DFT results

| Formula | Space group | Case | lab value | Functional | Remark | Result |
|---|---|---|---|---|---|---|
| rhombohedral Al<sub>2</sub>O<sub>3</sub> (aluminum oxide) | R3m | - | Al2O3 (corundum, R-3c): highest zone-centre phonon = 751 cm⁻¹ (ceramic, Raman backscattering) | PBE | without LO-TO splitting | maximum zone-center phonon frequency (no LO-TO splitting) 824 cm-1 |
| trigonal Rb<sub>2</sub>PtSi<sub>2</sub> (rubidium platinum silicide) | P-3m1 | - | - | PET-OMat-S (machine-learned potential) | - | formation energy per atom -0.05 eV/atom |
| rhombohedral HfSi<sub>4</sub>CGe<sub>4</sub> | R3m | pressurized to 2.5 GPa | - | AM05 | - | volume 18.3 Å^3/atom |
| rhombohedral PbSn intermetallic | R-3m | ε<sub>biax</sub> = -1.5% in the (10-10) plane | - | PBE | - | minimum optical phonon frequency ω<sub>min</sub> at the Γ point (imaginary modes negative) 28.82 cm-1 |
| cubic MgO (magnesium oxide) | Fm-3m | - | bulk modulus = 163 GPa (periclase, adiabatic) | PET-OMat-S (machine-learned potential) | - | incompressibility 153 GPa |
| orthorhombic ordered PbTi<sub>0.5</sub>Hf<sub>0.5</sub>O<sub>3</sub> | Pmm2 | - | - | MACE-MPA-0 (machine-learned potential) | - | volume 14.0 Å^3/atom |
| orthorhombic GeSc<sub>2</sub>SeTe<sub>3</sub> | Imm2 | - | - | PBE | - | volume 28.0 Å^3/atom |
| Sn2ZrGeO8 | Pmm2 | - | - | GW (G0W0 from PBE) | - | computed electronic band gap 1.67 eV |
| trigonal In<sub>3</sub>Al<sub>3</sub>PAs<sub>5</sub> | P3m1 | - | - | r2SCAN | - | volume 25.1 Å^3/atom |
| tetragonal LuFeBC | P4mm | - | - | LDA | - | density of states within about 0.2 eV of the Fermi energy 0.688 states/eV per atom; spin polarization around the Fermi energy -51.86 %; largest single-site spin moment (m<sub>max</sub>) 1.303 μ_B |
| monoclinic TaPt<sub>2</sub>Te<sub>6</sub> (tantalum platinum telluride) | C2/m | pressurized to 4.5 GPa | - | rev-vdW-DF2 | - | density of states within about 0.2 eV of the Fermi energy 0.503 states/eV per atom |
| trigonal MgZnPI | P3m1 | - | - | r2SCAN | - | computed electronic band gap 1.29 eV |
| monoclinic ZrSSe | P2/m | - | - | HSE06 | - | computed direct band gap 1.372 eV |
| tetragonal Au<sub>2</sub>CdSnS<sub>4</sub> (gold cadmium tin sulfide) | I-42m | - | - | PBEsol+D3 | - | minimum optical phonon frequency ω<sub>min</sub> at the Γ point (imaginary modes negative) -35.96 cm-1 |
| SnGe3Te4 | C2/m | -2.4% uniaxial strain along [100] | - | r2SCAN | - | strain energy per atom 3.526 meV per atom; axial stress under uniaxial loading (tensile positive) -1.573 GPa |
| monoclinic RuPdNi<sub>2</sub>Ge<sub>4</sub> (ruthenium palladium nickel germanide) | Pm | - | - | MACE-MPA-0 (machine-learned potential) | - | Hill shear modulus 48.47 GPa; E<sub>Hill</sub> 129.1 GPa |
| Ca2BiNbO6 | Amm2 | - | - | PBEsol | - | formation energy per atom -2.43 eV/atom |
| tetragonal AgCu<sub>2</sub>In intermetallic | P4/mmm | - | - | LDA | - | formation energy per atom 0.01 eV/atom |
| tetragonal La<sub>2</sub>NiS<sub>4</sub> (lanthanum nickel sulfide) | I4/mmm | uniaxial [001] strain of -1% | - | MACE-MPA-0 (machine-learned potential) | - | volume 22.6 Å^3/atom |
| tetragonal Nb<sub>2</sub>CN | P4/mmm | - | - | SevenNet-0 (machine-learned potential) | - | relative energy E<sub>rel</sub> (reference: Imma ordering) 4.413 meV per atom |
| delta-Al<sub>3</sub>Ni<sub>2</sub> | P-3m1 | +1.6% strain along [0001], no Poisson relaxation | - | PBE | - | density of states within about 0.2 eV of the Fermi energy 0.272 states/eV per atom; strain energy per atom 3.097 meV per atom; axial stress under uniaxial loading (tensile positive) 4.391 GPa |
| WVS₃Te | P3m1, #156 | - | - | PBE+D3(BJ) | - | formation energy per atom -0.72 eV/atom |
| RhO<sub>2</sub> (rhodium oxide) | - | two-dimensional (2D) nanosheet, biaxial strain ε<sub>∥</sub> = +2% | - | PET-OMat-S (machine-learned potential) | - | minimum optical phonon frequency ω<sub>min</sub> at the Γ point (imaginary modes negative) 444.1 cm-1 |
| tetragonal ThAsTe | P4/nmm | - | - | PET-OMat-S (machine-learned potential) | - | Hill shear modulus 37.00 GPa; E<sub>Hill</sub> 94.63 GPa; C<sub>11</sub> 120.0 GPa; C<sub>12</sub> 44.84 GPa; C<sub>13</sub> 50.10 GPa; C<sub>33</sub> 111.5 GPa |